Calculated properties

With r2SCAN+rVV10, we obtain for MnSr₂O₃F (1 0 0) in P4/nmm, No. 129 (slab thickness = 9.5 Å) (remark: not the ground state) a magnetization M of 0.57 μ_B/atom.

Calculations on silicon substituting for germanium in HfSr₃Ge₂O₉ in P-3m1, No. 164 (1-in-6 replacement) with GGA-PBEsol yield a theoretical largest gap near EF of 2.631 eV and a theoretical ε(lowest unoccupied) − ε(highest occupied) of 2.631 eV.

Calculations on CdZnCsBO₃Cl₂ in R3, No. 146 with GGA-PBEsol yield a vt (polycrystal) of 1.761 km/s, a Debye temperature ΘD from the average sound velocity of 203.1 K and an orientationally averaged effective hole mass (harmonic average) of 2.347 m_e.

With GGA-PBEsol, we obtain for MgS in P4₂/mnm, No. 136 a mean atomic volume of 23.5 Å³/atom. As measured, MgS (Fm-3m) has a volume of 17.61 Å³/atom (diffraction).

Calculations on a (11-20) film of Rb2YScS4 (about 8 Å thick) with LDA yield a valence band maximum below the vacuum level of 4.74 eV.

Calculations on ZrHfAs₂S₂ (1 0 0) in Imm2, No. 44 (slab thickness = 3.6 Å) with GGA-PBEsol (remark: doubtful) yield a density of states within about 0.2 eV of the Fermi energy of 0.112 states/eV per atom.

With r²SCAN, we obtain for germanium substituting for arsenic (site 3 of 3) in Sc₆PAs₅ in C2/m, No. 12 (1-in-20 replacement) an a-axis length of 6.676 Å, a b lattice parameter of 11.56 Å, a lattice parameter c of 6.677 Å, an average nearest-neighbor distance at the 6-coordinate dopant site of 2.726 Å and a ΔV/V (per-atom volumes) of 0.147 %.

With r²SCAN, we obtain for Te substituting for Se in LaPd4Se2 in P42/mnm (1 in 8) a density of states within about 0.4 eV of the Fermi energy of 0.459 states/eV per atom.

Calculations on a neutral sulfur monovacancy (next to 1 Sb) in HSbS₂ in P-1, No. 2 (32-site supercell) with r2SCAN+D3(BJ) (remark: doubtful: the result may have an error that comes from the set-up or the analysis) yield an average nearest-neighbor outward relaxation at the defect site of -0.312 Å.

With GGA-PBEsol, we obtain for AuPd₃Fe (0 0 1) in C2/c, No. 15 (slab thickness = 6.7 Å) a nearest-neighbor distance averaged over all atoms of 2.659 Å, a film thickness (nucleus to nucleus) of 4.657 Å and a shortest interatomic distance of 2.578 Å.

With BLYP, we obtain for the (11-20) surface of RuNi2Cu in R3m (5.1 Å film) (remark: doubtful) a magnetization M of 0.39 μ_B/atom.

Calculations on Bi₂Ni₂HfMg in I-42d, No. 122 with MS1 (remark: doubtful: the gap is so narrow that the bands may be crossed or inverted) yield a theoretical direct band gap of 0.049 eV.